AlBAs2 (No. 115), (100)-oriented surface, 9.1 Å thick layer
functional: DFT-r2SCAN
computed E_gap: 0.27 eV

SnS (No. 19), (010)-oriented surface, 14.8 Å thick layer
functional: HISS
computed E_gap: 1.79 eV
observed: bulk SnS (orthorhombic, Pnma): band gap = 1.07 eV (ceramic)

La4HfZrRu2As4O4 (I-42m)
functional: DFT-r2SCAN
computed E_gap: 0.00 eV

V2WCr3 (No. 65), (100)-oriented surface, 4.1 Å thick layer
functional: rMS-RPBEl
computed E_gap: 0.00 eV